Formula & Symmetry & Case & Method & Result & expt. \\
\hline
layered LiTiO$_2$ & - & - & r2SCAN meta-GGA & volume 9.1 Å³/atom & - \\
sodium platinum boride NaPtB & Pbam & wavelength: 633, thickness: 10 & DFT (PBEsol) & yellowness b* -17; chroma C* 17; share of sunlight that a flat surface absorbs 59 %; transmittance of daylight through a film 10 nm thick 70 %; width of the hyperbolic range of photon energy 0.18 eV; contrast of the reflectance between polarisations at 633 nm 11 points & - \\
SiSeS & Ima2 & - & a calculation of effective masses (r²SCAN on HSE06's structure, without spin-orbit coupling) & electron mass in the lightest direction 0.75 mₑ; electron mass in the heaviest direction 1.55 mₑ; density-of-states mass of the electrons 1.79 mₑ; electrons' distance to the next band at their edge 0.84 eV; electrons' least distance to the next band, among the states near their edge 0.40 eV; mean hole mass 2.44 mₑ & - \\
calcium gallium iodide Ca$_2$Ga$_2$I & P6$_3$/mmc & - & r²SCAN+rVV10 & volume 26.8 Å³/atom & - \\
NaBe2F5 & C2 & - & r2SCAN meta-GGA & electronic permittivity 1.75 & - \\
Na4Ti4SnO12 & P3 & start: r²SCAN & G0W0@r²SCAN & least direct gap by G0W0 from r2SCAN 4.82 eV; excess of the least direct gap over the band gap by G0W0 from r2SCAN 0.02 eV & - \\
L12 YPt3 & Pm-3m & - & DFT (PBEsol) & volume 16.8 Å³/atom & volume = 16.93 Å³/atom (diffraction) \\
intermetallic AuGaAl & F$\bar{4}$3m & - & r2SCAN meta-GGA & density 8.90 g/cm³; energy above competing phases 3 meV/atom; cohesive energy 3.64 eV/atom; states at Fermi level 0.28 per eV per atom & - \\